DFT results

Calculations on Sc$_2$Cd$_3$SnO$_8$ (space group #8) with LDA yield a calculated band-gap energy of 1.08 eV.

With LDA, we obtain for Mg6CdZnSe8 (space group Cmmm) (+1% biaxial strain in the (100) plane) a distance from Zn to its farthest first-shell neighbor of 2.719 Å and an ε$_{zz}$ (z normal to the (100) plane) of -0.599 %.

Calculations on CrGaF$_5$ (space group #71) (+1.5% (010) biaxial strain) with PBEsol yield a total magnetic moment per atom of 0.57 μB/atom.

Calculations on TaVSe$_5$ (space group #107) with SCAN yield a DOS near E$_F$ (about ±0.2 eV) of 0.630 states/eV per atom.

Calculations on Pb2HfTiO6 (space group Fm-3m) with PBEsol yield a harmonic average of the effective mass of holes over crystal directions of 0.436 m₀.

In the lab, SiC (P63mc) shows a hole mass of 1 m_e (6H). Calculations on 6H-SiC (space group P63mc) with mBJ yield a harmonic average of the effective mass of holes over crystal directions of 0.612 m₀.

Calculations on ordered In$_{0.5}$Ga$_{0.25}$Al$_{0.25}$O (space group #164) with r2SCAN (remark: doubtful: it includes the strain energy of another functional's geometry) yield a formation energy per atom of -2.00 eV atom⁻¹.

As measured, unstrained TiO2 (anatase, I41/amd) has a hole mass of 0.8 m_e. Calculations on anatase titanium dioxide (-0.5% (110) biaxial strain) with RPBE (remark: doubtful) yield a harmonic average of the effective mass of holes over crystal directions of 1.491 m₀.

Calculations on TiCu (space group #129) (-4.5% (001) biaxial strain) with LDA (remark: without LO-TO splitting) yield a highest phonon wavenumber at q = 0 (without LO–TO splitting) of 319 cm-1.

Calculations on sodium tellurite (space group #28) (uniaxial strain ∥ [100]: -0.75%) with HSE06@PBE yield a calculated band-gap energy of 3.61 eV.

With HSE06@PBE, we obtain for BiSbSe3 (space group Pnma) a calculated band-gap energy of 1.16 eV.

With PBE+U, we obtain for KMnSnF$_7$ (space group #63) a mean atomic volume of 15.2 A^3/atom.

In the lab, unstrained WN (P-6m2) shows a volume of 10.23 Å³/atom (diffraction). With PBEsol, we obtain for δ-WN (space group P-6m2) (-3% biaxial strain in the (0001) plane) a mean atomic volume of 9.7 A^3/atom.

In the lab, unstrained ReSSe (alloy, P-1) shows an optical gap of 1.39 eV (exciton peak in optical absorption). With PBE+D3(BJ), we obtain for ReSSe (space group #164) ((0001) in-plane biaxial strain of +2%, no out-of-plane cell relaxation) a calculated band-gap energy of 0.00 eV.

In the lab, BeTe (zincblende, F-43m) shows a band gap of 2.7 eV. With HSE06@PBE, we obtain for wurtzite beryllium telluride a calculated band-gap energy of 2.89 eV.

In the lab, Ge (Fd-3m) shows a volume of 22.64 Å³/atom (298 K, diffraction). Calculations on 4H-germanium (space group #194) with PET-OMat-S (machine-learned potential) yield a mean atomic volume of 24.0 A^3/atom.